Calculated properties

NbFePb2O6 (space group P4/mmm), -1.2% (001) biaxial strain | PBE (remark: not the ground state) | unit cell dimension a: 3.940 angstrom | cell parameter along the c axis: 8.311 angstrom | mass density: 8.484 g/cm³ | nearest-neighbor distance averaged over all atoms: 2.119 angstrom | shortest bond length from Pb to its first coordination sphere: 2.681 angstrom | maximum distance from Pb to its first-shell neighbors: 3.056 angstrom [experiment: unstrained PbNb0.5Fe0.5O3 (alloy, rhombohedral perovskite, R3m): density = 8.47 g/cm³ (ceramic, 298 K, X-ray density, X-ray diffraction)]
Sn3Ti5 (space group P63/mcm), -1.2% (0001) biaxial strain | PBE | unit cell dimension a: 7.981 angstrom | cell parameter along the c axis: 5.475 angstrom | mass density: 6.549 g/cm³ | nearest-neighbor distance averaged over all atoms: 2.737 angstrom | shortest bond length from Sn to its first coordination sphere: 2.736 angstrom | maximum distance from Sn to its first-shell neighbors: 3.233 angstrom [experiment: unstrained Sn3Ti5 (D8_8, P63/mcm): a = 8.05, c = 5.45 Å]
Ni2MnScP2 (space group Pmn21), +1% (001) biaxial strain | PBEsol | unit cell dimension a: 3.648 angstrom | length of lattice vector b: 6.056 angstrom | cell parameter along the c axis: 6.833 angstrom | mass density: 6.142 g/cm³ | nearest-neighbor distance averaged over all atoms: 2.341 angstrom | shortest bond length from Sc to its first coordination sphere: 2.539 angstrom
ordered CdS0.75Se0.25 (space group Cm), -3% (001) biaxial strain | PBE | unit cell dimension a: 15.20 angstrom | length of lattice vector b: 4.119 angstrom | cell parameter along the c axis: 7.482 angstrom | mass density: 4.938 g/cm³ | nearest-neighbor distance averaged over all atoms: 2.560 angstrom | shortest bond length from S to its first coordination sphere: 2.543 angstrom
cubic potassium hexafluorosilicate | PBEsol | unit cell dimension a: 8.089 angstrom | mass density: 2.765 g/cm³ | nearest-neighbor distance averaged over all atoms: 1.965 angstrom | shortest bond length from K to its first coordination sphere: 2.877 angstrom | maximum distance from K to its first-shell neighbors: 2.877 angstrom [experiment: a = 8.133 Å (hieratite), density = 2.66 g/cm³ (cubic)]
ordered W0.5Mo0.5Se2, 2D sheet | PBEsol | unit cell dimension a: 3.269 angstrom | length of lattice vector b: 5.663 angstrom | nearest-neighbor distance averaged over all atoms: 2.518 angstrom | thickness between the outermost atoms: 3.338 angstrom
ferruccite (sodium tetrafluoroborate), -0.5% (100) biaxial strain | PBEsol | unit cell dimension a: 6.851 angstrom | length of lattice vector b: 6.140 angstrom | cell parameter along the c axis: 6.816 angstrom | mass density: 2.544 g/cm³ | nearest-neighbor distance averaged over all atoms: 1.553 angstrom | shortest bond length from F to its first coordination sphere: 1.403 angstrom [experiment: NaBF4 (Cmcm): a = 6.842, b = 6.272, c = 6.795 Å (293 K, synchrotron powder XRD, on the paper's own axes); unstrained NaBF4 (ferruccite, Cmcm): density = 2.496 g/cm³]
Ge5Sn3 (space group P3m1), -1% biaxial strain in the (11-20) plane | PBE | unit cell dimension a: 4.280 angstrom | cell parameter along the c axis: 14.02 angstrom | mass density: 5.328 g/cm³ | nearest-neighbor distance averaged over all atoms: 2.567 angstrom | shortest bond length from Ge to its first coordination sphere: 2.473 angstrom | maximum distance from Ge to its first-shell neighbors: 2.677 angstrom
hexagonal InNi2 (space group P63/mmc), at 3 GPa | r2SCAN | unit cell dimension a: 4.244 angstrom | cell parameter along the c axis: 5.154 angstrom | mass density: 9.593 g/cm³ | nearest-neighbor distance averaged over all atoms: 2.492 angstrom | shortest bond length from Ni to its first coordination sphere: 2.450 angstrom | maximum distance from Ni to its first-shell neighbors: 2.768 angstrom [experiment: InNi2 (NiAs type, P63/mmc) at ambient pressure: a = 4.18, c = 5.15 Å (composition may deviate from nominal)]
gallium (space group Cmce) | PBE | unit cell dimension a: 4.627 angstrom | length of lattice vector b: 7.759 angstrom | cell parameter along the c axis: 4.576 angstrom | mass density: 5.639 g/cm³ | nearest-neighbor distance averaged over all atoms: 2.541 angstrom | shortest bond length from Ga to its first coordination sphere: 2.541 angstrom [experiment: a = 4.52 Å (A11, 293 K, on the paper's own axes), density = 5.904 g/cm³ (near STP)]
Ta3CaPb2O9 (space group P4/mmm) | PBEsol | unit cell dimension a: 4.023 angstrom | cell parameter along the c axis: 12.08 angstrom | mass density: 9.698 g/cm³ | nearest-neighbor distance averaged over all atoms: 2.162 angstrom | shortest bond length from O to its first coordination sphere: 1.972 angstrom | maximum distance from O to its first-shell neighbors: 2.043 angstrom
MnCoNi2 (space group Pmmm) | PBEsol (remark: not the ground state) | unit cell dimension a: 2.470 angstrom | length of lattice vector b: 3.538 angstrom | cell parameter along the c axis: 4.941 angstrom | mass density: 8.893 g/cm³ | nearest-neighbor distance averaged over all atoms: 2.443 angstrom | shortest bond length from Ni to its first coordination sphere: 2.416 angstrom